First-principles data

At the r2SCAN+D3(BJ) level, SrHOI (space group P63mc, No. 186) (remark: without LO-TO splitting) shows a highest zone-center phonon of 3715 cm-1.
At the HSE06 hybrid DFT level, IrMnTe4 (space group P2/m, No. 10) shows a magnetic moment of 0.51 μB/atom.
According to GGA-PBEsol, CsYLuF7 (space group Amm2, No. 38) has a formation energy of -3.88 eV/atom.
At the r2SCAN meta-GGA level, Cs2PdH4 (space group P42/mnm, No. 136) (uniaxially strained by +2.4% along [001]) shows a volume of 24.8 Å³/atom.
According to RPA@r2SCAN, AgAlSnS4 (space group I-4, No. 82) has a formation energy of -0.81 eV/atom.
At the r2SCAN meta-GGA level, Mn2FeCoAl8 (space group I4/mmm) shows a density of states within about 0.4 eV of the Fermi level of 0.299 states/eV per atom, a spin polarisation near the Fermi level of -17.10 % and a largest spin moment on one atom of 2.887 μB.
According to r2SCAN meta-GGA, HfSeTe (space group F-43m, No. 216) has a bulk modulus of 37 GPa.
According to PBEsol+D3(BJ), BeP (space group C2/m, No. 12) has a calculated smallest direct gap of 1.658 eV.
At the r2SCAN meta-GGA level, VPd3Au2 (space group Cmmm) (remark: not the ground state) shows a volume of 15.6 Å³/atom.
According to HSE06 hybrid DFT, VZn3 (space group Fm-3m, No. 225) has a volume of 14.8 Å³/atom. In experiments on VZn3 (Pm-3m), the volume is 14.24 Å³/atom (diffraction).
According to GGA-PBEsol, VCr2W3Pt6 (space group C2/m) has a formation energy of -0.25 eV/atom.
According to DFT-LDA, Pt3Zn (space group Fmmm, No. 69) has a density of states within about 0.4 eV of the Fermi level of 0.957 states/eV per atom.
According to AM05, SrAg2PbS4 (space group I-42m, No. 121) (uniaxially strained by -1.5% along [100]) has a density of states within about 0.2 eV of the Fermi level of 0.568 states/eV per atom.
According to GGA-PBEsol, FeSi-type RuSi (+1% strain along [110], no Poisson relaxation) has an energy relative to the unstrained cell of 1.571 meV/atom and a uniaxial stress, positive in tension of 3.858 GPa.
According to GGA-PBEsol, Sc2Pd2Zn (space group Immm, No. 71) has a bulk modulus of 117 GPa.
At the r2SCAN meta-GGA level, MnIr7 (space group Fm-3m, No. 225) (remark: not the ground state) shows a density of 20.61 g/cm³, a mean distance to the nearest neighbour of 2.712 Å, a lattice constant a of 7.670 Å and a mean distance from the Mn site to its 12 nearest neighbours of 2.712 Å.